When Al4BaCaO8 (space group Pm) (-1.5% biaxial strain in the (100) plane) is calculated with EV93, the lowest photon energy hν with α ≥ 10 μm⁻¹ is 5.927 eV, the R at 589 nm is 8.840 %, the real part of the complex refractive index at 589 nm is 1.846, the optical extinction coefficient at a wavelength of 589 nm is 0.000, the real part of the complex refractive index at 193 nm is 2.233 and the optical extinction coefficient at a wavelength of 193 nm is 0.237.
We ran HLE17 on O4Os (space group C2/c) (at 1.5 GPa) and found that its lowest photon energy hν with α ≥ 10 μm⁻¹ is 3.269 eV, its R at 589 nm is 18.44 %, its real part of the complex refractive index at 589 nm is 2.505, its optical extinction coefficient at a wavelength of 589 nm is 0.000, its real part of the complex refractive index at 193 nm is 1.946 and its optical extinction coefficient at a wavelength of 193 nm is 1.094.
We ran r2SCAN meta-GGA on pyrochlore Bi2O7Sn2 (-2% uniaxial strain along [110]) and found that its lowest photon energy hν with α ≥ 10 μm⁻¹ is 4.020 eV, its R at 589 nm is 17.11 %, its real part of the complex refractive index at 589 nm is 2.411, its optical extinction coefficient at a wavelength of 589 nm is 0.000, its real part of the complex refractive index at 193 nm is 2.163 and its optical extinction coefficient at a wavelength of 193 nm is 2.031.
When BaCu2GeS4 (space group I-42m) is calculated with AK13, the lowest photon energy hν with α ≥ 10 μm⁻¹ is 2.353 eV, the R at 589 nm is 23.21 %, the real part of the complex refractive index at 589 nm is 2.859, the optical extinction coefficient at a wavelength of 589 nm is 0.030, the real part of the complex refractive index at 193 nm is 2.743 and the optical extinction coefficient at a wavelength of 193 nm is 1.078.
We ran HSEsol on AuI4Tl (space group C2/m) (at 2 GPa) and found that its lowest photon energy hν with α ≥ 10 μm⁻¹ is 1.415 eV, its R at 589 nm is 38.51 %, its real part of the complex refractive index at 589 nm is 2.545, its optical extinction coefficient at a wavelength of 589 nm is 1.997, its real part of the complex refractive index at 193 nm is 1.560 and its optical extinction coefficient at a wavelength of 193 nm is 1.856.
We ran DFT (PBEsol) on ZnHgV2O7 (space group C2/m) (C2 order with 67% unlike pairs) and found that its lowest photon energy hν with α ≥ 10 μm⁻¹ is 2.408 eV, its R at 589 nm is 24.34 %, its real part of the complex refractive index at 589 nm is 2.925, its optical extinction coefficient at a wavelength of 589 nm is 0.237, its real part of the complex refractive index at 193 nm is 1.628 and its optical extinction coefficient at a wavelength of 193 nm is 1.487.
When GeH4 (space group P212121) is calculated with r2SCAN+rVV10, the lowest photon energy hν with α ≥ 10 μm⁻¹ is 6.796 eV, the R at 589 nm is 6.720 %, the real part of the complex refractive index at 589 nm is 1.700, the optical extinction coefficient at a wavelength of 589 nm is 0.000, the real part of the complex refractive index at 193 nm is 2.383 and the optical extinction coefficient at a wavelength of 193 nm is 0.034.
We ran DFT (PBEsol) on B6NP5 (space group Pmm2) (+3% biaxial strain in the (001) plane, other dimensions held) and found that its lowest photon energy hν with α ≥ 10 μm⁻¹ is 3.349 eV, its R at 589 nm is 29.07 %, its real part of the complex refractive index at 589 nm is 3.338, its optical extinction coefficient at a wavelength of 589 nm is 0.080, its real part of the complex refractive index at 193 nm is 2.817 and its optical extinction coefficient at a wavelength of 193 nm is 3.567.
We ran HSE06 hybrid DFT on Ag2GaInO4 (space group P-3m1) and found that its lowest photon energy hν with α ≥ 10 μm⁻¹ is 4.278 eV, its R at 589 nm is 14.66 %, its real part of the complex refractive index at 589 nm is 2.241, its optical extinction coefficient at a wavelength of 589 nm is 0.000, its real part of the complex refractive index at 193 nm is 1.624 and its optical extinction coefficient at a wavelength of 193 nm is 1.371.
We ran DFT (PBEsol) on Cu2CoI4 (space group Fmm2) (+1.5% biaxial strain in the (001) plane) and found that its lowest photon energy hν with α ≥ 10 μm⁻¹ is 0.807 eV, its R at 589 nm is 13.77 %, its real part of the complex refractive index at 589 nm is 1.997, its optical extinction coefficient at a wavelength of 589 nm is 0.530, its real part of the complex refractive index at 193 nm is 2.498 and its optical extinction coefficient at a wavelength of 193 nm is 1.389.
When GePdS (space group Pca21) (-0.75% biaxial strain in the (010) plane) is calculated with r2SCAN meta-GGA, the lowest photon energy hν with α ≥ 10 μm⁻¹ is 1.068 eV, the R at 589 nm is 53.64 %, the real part of the complex refractive index at 589 nm is 5.102, the optical extinction coefficient at a wavelength of 589 nm is 2.605, the real part of the complex refractive index at 193 nm is 1.457 and the optical extinction coefficient at a wavelength of 193 nm is 1.819.
When Ag3P11 (space group Cm) (+1% biaxial strain in the (100) plane) is calculated with HSE06 hybrid DFT, the lowest photon energy hν with α ≥ 10 μm⁻¹ is 2.400 eV, the R at 589 nm is 33.90 %, the real part of the complex refractive index at 589 nm is 3.783, the optical extinction coefficient at a wavelength of 589 nm is 0.118, the real part of the complex refractive index at 193 nm is 1.939 and the optical extinction coefficient at a wavelength of 193 nm is 2.266.
When BaF6Si (space group R-3) (on the lattice of SrSiF6) is calculated with r2SCAN meta-GGA, the lowest photon energy hν with α ≥ 10 μm⁻¹ is 9.509 eV, the R at 589 nm is 3.466 %, the real part of the complex refractive index at 589 nm is 1.458, the optical extinction coefficient at a wavelength of 589 nm is 0.000, the real part of the complex refractive index at 193 nm is 1.536 and the optical extinction coefficient at a wavelength of 193 nm is 0.000.
When AlHf2NbO8 (space group I-4m2) is calculated with r2SCAN meta-GGA, the lowest photon energy hν with α ≥ 10 μm⁻¹ is 4.468 eV, the R at 589 nm is 13.37 %, the real part of the complex refractive index at 589 nm is 2.153, the optical extinction coefficient at a wavelength of 589 nm is 0.000, the real part of the complex refractive index at 193 nm is 2.697 and the optical extinction coefficient at a wavelength of 193 nm is 0.761.
When ZnTe (space group P42/mnm) is calculated with Hartree-Fock, the lowest photon energy hν with α ≥ 10 μm⁻¹ is 8.468 eV, the R at 589 nm is 10.86 %, the real part of the complex refractive index at 589 nm is 1.983, the optical extinction coefficient at a wavelength of 589 nm is 0.000, the real part of the complex refractive index at 193 nm is 2.276 and the optical extinction coefficient at a wavelength of 193 nm is 0.000. Experimentally, ZnTe (cubic, F-43m) has a refractive index of 2.99 (at 633 nm).
When Ag2Cs2MgS4Zn (space group C222) is calculated with DFT (PBEsol), the lowest photon energy hν with α ≥ 10 μm⁻¹ is 3.147 eV, the R at 589 nm is 19.73 %, the real part of the complex refractive index at 589 nm is 2.598, the optical extinction coefficient at a wavelength of 589 nm is 0.002, the real part of the complex refractive index at 193 nm is 1.877 and the optical extinction coefficient at a wavelength of 193 nm is 1.556.
When BeCaO2 (space group I-42d) (+1.5% biaxial strain in the (001) plane, other dimensions held) is calculated with HSE06 hybrid DFT, the lowest photon energy hν with α ≥ 10 μm⁻¹ is 7.333 eV, the R at 589 nm is 7.810 %, the real part of the complex refractive index at 589 nm is 1.776, the optical extinction coefficient at a wavelength of 589 nm is 0.000, the real part of the complex refractive index at 193 nm is 2.103 and the optical extinction coefficient at a wavelength of 193 nm is 0.004.
When MoO6Sr3 (space group C2/m) is calculated with DFT (PBEsol), the lowest photon energy hν with α ≥ 10 μm⁻¹ is 2.851 eV, the R at 589 nm is 17.52 %, the real part of the complex refractive index at 589 nm is 2.440, the optical extinction coefficient at a wavelength of 589 nm is 0.000, the real part of the complex refractive index at 193 nm is 2.424 and the optical extinction coefficient at a wavelength of 193 nm is 0.378.
When Al3GaO4 (space group C2) (+2% biaxial strain in the (001) plane) is calculated with HSE12, the lowest photon energy hν with α ≥ 10 μm⁻¹ is 4.045 eV, the R at 589 nm is 11.04 %, the real part of the complex refractive index at 589 nm is 1.995, the optical extinction coefficient at a wavelength of 589 nm is 0.000, the real part of the complex refractive index at 193 nm is 1.864 and the optical extinction coefficient at a wavelength of 193 nm is 0.815.
When MgO6Ta2 (space group C2/m) (on the lattice of MgV2O6) is calculated with r2SCAN meta-GGA, the lowest photon energy hν with α ≥ 10 μm⁻¹ is 5.372 eV, the R at 589 nm is 11.34 %, the real part of the complex refractive index at 589 nm is 2.016, the optical extinction coefficient at a wavelength of 589 nm is 0.000, the real part of the complex refractive index at 193 nm is 2.563 and the optical extinction coefficient at a wavelength of 193 nm is 0.882. Measurements on unstrained MgO6Ta2 (P42/mnm) find a refractive index of 2.18 (along c, direct focusing in a polarizing microscope).
We ran LAK on GeO8Pb5 (space group P-1) (on the lattice of SnPb5O8) and found that its lowest photon energy hν with α ≥ 10 μm⁻¹ is 2.905 eV, its R at 589 nm is 18.59 %, its real part of the complex refractive index at 589 nm is 2.516, its optical extinction coefficient at a wavelength of 589 nm is 0.000, its real part of the complex refractive index at 193 nm is 1.628 and its optical extinction coefficient at a wavelength of 193 nm is 1.439.
When BaBF5 (space group Pmn21) is calculated with HSE06 hybrid DFT, the lowest photon energy hν with α ≥ 10 μm⁻¹ is 10.67 eV, the R at 589 nm is 3.250 %, the real part of the complex refractive index at 589 nm is 1.440, the optical extinction coefficient at a wavelength of 589 nm is 0.000, the real part of the complex refractive index at 193 nm is 1.502 and the optical extinction coefficient at a wavelength of 193 nm is 0.000.
When Ba2H2S (space group I4/mmm) is calculated with r2SCAN meta-GGA, the lowest photon energy hν with α ≥ 10 μm⁻¹ is 3.588 eV, the R at 589 nm is 15.16 %, the real part of the complex refractive index at 589 nm is 2.275, the optical extinction coefficient at a wavelength of 589 nm is 0.000, the real part of the complex refractive index at 193 nm is 1.855 and the optical extinction coefficient at a wavelength of 193 nm is 1.677.
When BBrH5P (space group Cmc21) is calculated with HSE06+D3, the lowest photon energy hν with α ≥ 10 μm⁻¹ is 6.416 eV, the R at 589 nm is 6.440 %, the real part of the complex refractive index at 589 nm is 1.680, the optical extinction coefficient at a wavelength of 589 nm is 0.000, the real part of the complex refractive index at 193 nm is 2.260 and the optical extinction coefficient at a wavelength of 193 nm is 0.149.